{"formula": "erbium ferrite", "sg": "No. 62", "xc": "HSE06+D3", "remark": "4f levels left out", "calculated VBM–CBM gap [eV]": 3.6, "measured": "ErFeO3 (Pnma): band gap = 2.1 eV (nanostructure)"}
{"formula": "orthorhombic YFeO3", "sg": "Pnma", "xc": "DFT (PBE)", "remark": "without LO-TO splitting", "ω_max(Γ) [cm^-1]": 543}
{"formula": "B11 ZrAg", "xc": "r²SCAN+D4", "E_f [eV/atom]": -0.1}
{"formula": "kesterite CZGeS", "sg": "No. 82", "xc": "AM05", "cell volume per atom [Å3/atom]": 18}
{"formula": "potassium iodide", "sg": "No. 225", "xc": "revPBE", "modulus of elasticity in shear (isotropic) [GPa]": 4.81, "Young's modulus of a randomly oriented polycrystal [GPa]": 12.1, "Poisson's ratio of a randomly oriented polycrystal": 0.255, "stiffness matrix element C11 [GPa]": 17.2, "stiffness matrix element C12 [GPa]": 3.7, "stiffness matrix element C13 [GPa]": 3.7, "measured": "shear modulus = 6.21 GPa, Young's modulus = 14 GPa, Poisson's ratio = 0.29 (isotropic average of measured elastic constants), C11 = 27.4 GPa (single crystal), C12 = 4.3 GPa (adiabatic)"}
{"formula": "gamma′-trinickel aluminide", "xc": "BLYP", "total magnetic moment per atom [μ_B/atom]": 0.2, "measured": "saturation moment per atom = 0.0563 μB (magnetization measurement)"}
{"formula": "B1 samarium(II) telluride", "case": "4f electrons in the valence", "xc": "DFT (PBE)", "E_f [eV/atom]": -1.7}
{"formula": "L21 Pd₂HfAl", "xc": "r2SCAN meta-GGA", "cohesive energy (Ec) [eV/atom]": 5.37}
{"formula": "RbTiO(AsO4)", "sg": "Pna21", "xc": "B3LYP", "a [Å]": 13.423, "b lattice parameter [Å]": 6.756, "c-axis lattice parameter [Å]": 10.876, "measured": "a = 13.261, b = 6.679, c = 10.769 Å (295 K, diffraction, on the paper's own axes)"}
{"formula": "rutile ZnF2", "sg": "P42/mnm", "xc": "r²SCAN+D4", "bulk modulus [GPa]": 119, "measured": "bulk modulus = 105.2 GPa (adiabatic)"}
{"formula": "nickelous oxide", "sg": "No. 225", "xc": "DFT (PBEsol)", "stiffness matrix element C33 [GPa]": 393, "stiffness matrix element C44 [GPa]": 53.3, "stiffness matrix element C66 [GPa]": 53.3, "measured": "C44 = 105 GPa (298 K, ultrasonic)"}
{"formula": "wurtzite CdSe", "sg": "P63mc", "xc": "r2SCAN meta-GGA", "bulk modulus [GPa]": 52, "measured": "bulk modulus = 53.7 GPa (wurtzite)"}
{"formula": "cubic BaZrO3", "sg": "Pm-3m", "case": "on the r2SCAN structure", "xc": "PBE0", "calculated VBM–CBM gap [eV]": 5.4, "measured": "band gap = 5.3 eV (cubic perovskite)"}
{"formula": "K₃NaSn₃Se₈", "sg": "No. 125", "xc": "HSE06 hybrid DFT", "E_f [eV/atom]": -0.9}
{"formula": "delta-AuSn", "sg": "P63/mmc", "xc": "BEEF-vdW", "E_f [eV/atom]": -0.1, "measured": "formation enthalpy = -30.45 kJ/mol (Δ, 273 K)"}
{"formula": "1T-zirconium disulphide", "case": "on the r2SCAN+rVV10 structure", "xc": "QSGW", "calculated VBM–CBM gap [eV]": 2.2, "measured": "band gap = 1.68 eV (1T octahedral layered)"}
{"formula": "bismuth oxyselenide", "sg": "No. 139", "case": "on the r2SCAN structure", "xc": "G0W0 from r²SCAN, plus r²SCAN's shift by spin-orbit coupling", "calculated Eg^dir [eV]": 1.69}
{"formula": "zircon-type LuVO4", "sg": "I41/amd", "xc": "MS2", "cell volume per atom [Å3/atom]": 13, "measured": "volume = 12.80 Å³/atom (298 K, diffraction)"}
{"formula": "pyrite-type nickel disulphide", "sg": "No. 205", "xc": "r2SCAN meta-GGA", "stiffness matrix element C33 [GPa]": 189, "stiffness matrix element C44 [GPa]": 69.0, "stiffness matrix element C66 [GPa]": 69.0}
{"formula": "triiron aluminide", "sg": "No. 225", "xc": "PBE0", "cell volume per atom [Å3/atom]": 13}
{"formula": "orthorhombic stannous sulfide", "sg": "No. 62", "xc": "optB86b-vdW", "a [Å]": 11.254, "b lattice parameter [Å]": 4.012, "c-axis lattice parameter [Å]": 4.322, "measured": "a = 11.188, b = 3.977, c = 4.318 Å (295 K, powder XRD, on the paper's own axes)"}
{"formula": "Tl3CuNb2Se12", "sg": "P21/c", "xc": "vdW-DF-cx", "cell volume per atom [Å3/atom]": 26, "measured": "volume = 26.09 Å³/atom (175 K, diffraction)"}
{"formula": "Tl₂CeP₂S₇", "sg": "No. 14", "xc": "PBE0", "E_f [eV/atom]": -0.9}
{"formula": "germanium", "case": "on the r2SCAN structure", "xc": "r²SCAN's gap plus its shift to 300 K, by r²SCAN's harmonic phonons, and in part a learned potential's expansion of a structure that it relaxed and DFT didn't", "calculated VBM–CBM gap [eV]": 0.2}
{"formula": "brucite (MDH)", "xc": "BLYP", "remark": "without LO-TO splitting", "ω_max(Γ) [cm^-1]": 3735, "measured": "highest zone-centre phonon = 3697 cm⁻¹ (brucite, powder, FTIR)"}
{"formula": "zincblende mercury(II) selenide", "sg": "No. 216", "xc": "PBE0", "stiffness matrix element C33 [GPa]": 63.2, "stiffness matrix element C44 [GPa]": 24.4, "stiffness matrix element C66 [GPa]": 24.4, "measured": "C44 = 22 GPa (cubic)"}
{"formula": "vacancy-ordered double perovskite rubidium hexabromotellurate(IV)", "sg": "No. 225", "xc": "LAK", "a [Å]": 10.833, "measured": "a = 10.774 Å (synchrotron powder X-ray diffraction)"}
{"formula": "chalcopyrite copper indium selenide", "xc": "revPBE+D3", "a [Å]": 5.764, "c-axis lattice parameter [Å]": 11.597, "measured": "a = 5.785, c = 11.57 Å (chalcopyrite, 298 K)"}
{"formula": "hcp Co", "sg": "P63/mmc", "xc": "rVV10", "cell volume per atom [Å3/atom]": 11, "measured": "volume = 11.08 Å³/atom (diffraction)"}
{"formula": "defect chalcopyrite ZnGa2S4", "sg": "I-4", "xc": "rVV10", "a [Å]": 5.342, "c-axis lattice parameter [Å]": 10.497, "measured": "a = 5.274, c = 10.44 Å (thiogallate)"}
{"formula": "CsCl-type thallium monobromide", "sg": "No. 221", "xc": "SCAN", "bulk modulus [GPa]": 26, "measured": "bulk modulus = 21.3 GPa (CsCl type, 300 K, isothermal, converted from adiabatic value)"}
{"formula": "lacunar spinel AlV₄S₈", "sg": "No. 216", "xc": "MS2", "a [Å]": 9.811, "measured": "a = 9.688 Å (single crystal, single-crystal X-ray diffraction)"}